Computed values

formula & space group & system & method & remark & result & expt. \\
\hline
Nb$_2$W$_3$Mo$_2$ & R3m & neutral tungsten vacancy (VW) (next to 4 Mo, 4 Nb and 6 W), 28 atoms/cell & DFT (r2SCAN) & - & density of states within about 0.4 eV of the Fermi level 0.555 states/eV per atom & - \\
Fe$_5$PtNi$_4$ & P4/mmm & - & DFT (PBEsol) & - & density of states within about 0.4 eV of the Fermi level 0.795 states/eV per atom; spin polarisation near the Fermi level -39.25 %; largest spin moment on one atom 2.640 μB & - \\
Hf2ZrTiCu4Si8 & I4mm & - & DFT (PBEsol) & doubtful & density of states within about 0.4 eV of the Fermi level 0.361 states/eV per atom & - \\
TaNbAl$_6$ & P4/mmm & neutral aluminum vacancy (VAl) (next to 8 Al, 2 Nb and 2 Ta), 32 atoms/cell & DFT (PBE) & - & density of states within about 0.4 eV of the Fermi level 0.322 states/eV per atom & - \\
Hf$_4$CN$_3$ & R-3m & neutral nitrogen vacancy (VN) (site 1 of 2), 32 atoms/cell & DFT (PBEsol) & - & density of states within about 0.4 eV of the Fermi level 0.250 states/eV per atom & - \\
ScNbS$_2$Se$_2$ & P3m1 & neutral scandium vacancy (VSc), 24 atoms/cell & PBE+D3(BJ) & - & density of states within about 0.4 eV of the Fermi level 0.652 states/eV per atom & - \\
Ni2MnIn & Fm-3m & - & DFT (r2SCAN) & - & density of states within about 0.4 eV of the Fermi level 0.583 states/eV per atom; spin polarisation near the Fermi level -38.36 %; largest spin moment on one atom 3.915 μB & ordered moment 3.7 μB (for Mn, 15 K, XMCD) \\
Sn$_3$PbSi$_4$C$_5$Ge$_3$ & Pm & - & DFT (r2SCAN) & - & density of states within about 0.4 eV of the Fermi level 0.166 states/eV per atom; energy of mixing from Sn4Si4C5Ge3 and Pb4Si4C5Ge3 in the Pm structure -22.36 meV/atom & - \\